DFT results

hybrid DFT (HSE06) gives Zn3Al2Se6 (space group R3, #146) a theoretical band gap of 2.91 eV.
hybrid DFT (HSE06) gives LaPO (space group Cmcm) a theoretical band gap of 0.00 eV.
r²SCAN+D4 predicts that Ho2SiI2 (space group R-3m) (remark: 4f levels left out) has a theoretical band gap of 0.23 eV.
hybrid DFT (HSE06) predicts that CaZrN2 (space group R-3m, #166) has a theoretical band gap of 1.39 eV.
DFT (r2SCAN) predicts that Mg3MoO6 (space group R-3) has a theoretical band gap of 2.81 eV.
hybrid DFT (HSE06) gives ordered CuBSe0.5S1.5 (space group C2, #5) a theoretical band gap of 2.56 eV.
hybrid DFT (HSE06) predicts that Rb4CaCl6 (space group R-3c) has a theoretical band gap of 6.45 eV.
hybrid DFT (HSE06) predicts that Bi24IrSb7Se48 (space group Cm) has a theoretical band gap of 1.16 eV.
B3LYP predicts that AlSi28C3 (space group I-43m) has a theoretical band gap of 0.00 eV.
hybrid DFT (HSE06) predicts that Al2Te3 (space group Cc, #9) has a theoretical band gap of 2.14 eV. Experiment gives Al2Te3 (phase not stated) a band gap of 2.5 eV.
r²SCAN+rVV10 predicts that Sc2BiO (space group P4/nmm, #129) has a theoretical band gap of 0.00 eV.
HSE06+D3 predicts that Tl2CdGeTe4 (space group I-42m, #121) has a theoretical band gap of 0.35 eV.
HSEsol gives In32PoSe32S15 (space group Imm2, #44) a theoretical band gap of 2.09 eV.
DD-r²SCANH with spin-orbit coupling predicts that ordered MoSe0.5S1.5 (space group P3m1, #156) has a theoretical band gap of 1.14 eV. When MoSe0.5S1.5 (alloy, P63/mmc) is measured, the optical gap is 1.79 eV (1 layer, photoluminescence).
DFT (r2SCAN) gives Ta3AsTe3 (space group P6_3/m, #176) a theoretical band gap of 0.00 eV.
hybrid DFT (HSE06) gives PbMgCdO4 (space group P4_122, #91) a theoretical band gap of 2.11 eV.
G0W0 with spin-orbit coupling gives Ca2BiO2(AsO4) (space group Cmc2_1, #36) a theoretical band gap of 5.04 eV.
DD-r²SCANH with spin-orbit coupling gives ZnSiSb2 (space group I-42d, #122) a theoretical band gap of 0.91 eV.
r²SCAN+rVV10 predicts that ordered Mg0.75Cd0.25S (space group I-42m, #121) has a theoretical band gap of 3.32 eV.
r²SCAN+U predicts that Mn16Si15O45(CO3) (space group P1, #1) has a theoretical band gap of 3.20 eV.
PBE0 predicts that Ca3Ti8SnF40 (space group Cm, #8) has a theoretical band gap of 4.88 eV.
hybrid DFT (HSE06) gives Y11Al20VO48 (space group F222) a theoretical band gap of 4.16 eV.
HSE06 with spin-orbit coupling predicts that BiAsSe (space group Pnma, #62) has a theoretical band gap of 0.06 eV.
HSE06 with spin-orbit coupling gives Li2BaSe2 (space group P-3m1, #164) a theoretical band gap of 3.25 eV.